First-principles data

PET-OMat-S (machine-learned potential) predicts that TaNbP4 (space group Cm) has a formation energy of -0.6 eV per atom.
PET-MAD-S 1.6 (machine-learned potential) gives Cd3SSeTe (space group Cm) a formation energy of -0.7 eV per atom.
PET-MAD-S 1.6 (machine-learned potential) gives AlB2N3 (space group Cm) a formation energy of -1.1 eV per atom.
GGA-PBEsol gives O3-MoLiO$_2$ a formation energy of -2.0 eV per atom.
DFT-LDA predicts that NiAsP (space group Pca2$_1$) (remark: doubtful: it includes the strain energy of another functional's geometry) has a formation energy of -0.4 eV per atom.
GGA-PBEsol predicts that Pt2Mo-type Ni$_2$Mo has a formation energy of -0.1 eV per atom.
LAK gives IrSbS (space group Pmn2$_1$) (remark: doubtful: it includes the strain energy of another functional's geometry) a formation energy of -0.5 eV per atom.
PBE+D3(BJ) predicts that ordered ZrSe$_{1.5}$S$_{0.5}$ (space group Cm) has a formation energy of -1.4 eV per atom.
MACE-MPA-0 (machine-learned potential) predicts that LaPbBaPO$_6$ (space group F-43m) has a formation energy of -2.5 eV per atom.
r2SCAN+D3(BJ) predicts that Hg3Zn3Se3TeS2 (space group P31m) has a formation energy of -0.5 eV per atom.
GGA-PBE gives AuCu3-type Sn$_3$Y (space group Pm-3m) (remark: doubtful: it includes the strain energy of another functional's geometry) a formation energy of -0.4 eV per atom. In experiments on it, the formation enthalpy is -209.2 kJ/mol (calorimetry).
WC gives ordered Al$_{0.5}$Ga$_{0.5}$As (space group Cm) a formation energy of -0.4 eV per atom.